Computed values

scheelite-type yttrium vanadate (I4₁/a), -4.5% uniaxial strain along [001] by HSE06 hybrid DFT -> atomic volume 11.5 Å^3/atom [expt.: unstrained YVO4 (I41/amd): volume 13.28 Å³/atom (diffraction)]
monoclinic Al₅Co₂Ir₂Ni (C2/m) by r2SCAN meta-GGA (remark: doubtful: it includes the strain energy of another functional's geometry) -> E_form -0.79 eV atom⁻¹
monoclinic zirconium triselenide (P2₁/m) by rev-vdW-DF2 -> atomic volume 23.9 Å^3/atom [expt.: volume 23.89 Å³/atom (diffraction)]
BaCrO4 (I41/a), at 2.5 GPa by DFT-LDA -> hole effective mass (harmonic mean over directions) 2.335 m0
C34H16 (P21/c), -2.25% biaxial strain in the (001) plane by RS-DDH (remark: doubtful: the step to a band edge, which was taken from another method's bands, may not hold here) -> calculated electronic band gap 2.69 eV
tetragonal AuCaGa₆ (P4/mmm), at 5 GPa by r2SCAN meta-GGA -> DOS near E_F (about ±0.2 eV) 0.223 states/eV per atom
tetragonal Cr₂TiV₅ (I4/mmm) by r2SCAN meta-GGA (remark: doubtful: a missing or small moment may come from starting with too little spin, or none) -> atomic volume 13.1 Å^3/atom
orthorhombic PbRb₂Se₂ (Ibam) by PET-OMAD-S (machine-learned potential) -> lowest zone-center optical phonon frequency (negative if imaginary) 19.48 1/cm
orthorhombic Co₃Cr (Pmmm) by MACE-MPA-0 (machine-learned potential) (remark: without LO-TO splitting) -> ω_max(Γ) 213 1/cm
orthorhombic CeNi (Cmcm), +1% uniaxial strain along [010] by r2SCAN meta-GGA -> calculated electronic band gap 0.00 eV [expt.: unstrained CeNi (Cmcm): band gap 0 eV (a metal, no gap)]
Pt4NiAg (P4/mmm), spins ferromagnetic by BEEF-vdW (remark: doubtful: it includes the strain energy of another functional's geometry) -> E_form -0.01 eV atom⁻¹
MnSn2 (I4/mcm), +2.4% biaxial strain in the (110) plane by r2SCAN meta-GGA -> out-of-plane strain ε_⊥ for the (110) orientation -1.528 %
hexagonal Hf₂InP (P6₃/mmc), +1.5% biaxial strain in the (0001) plane by SCAN -> DOS near E_F (about ±0.2 eV) 0.301 states/eV per atom
cubic niobium(IV) sulfide (Pa3̄) by optPBE-vdW -> atomic volume 19.1 Å^3/atom
IrTi7 (P2/m) by GGA-PBEsol -> E_form -0.22 eV atom⁻¹
trigonal Al₂C₄Ti₃W₃ (P3m1) by MACE-MPA-0 (machine-learned potential) -> bulk elastic modulus 258 GPa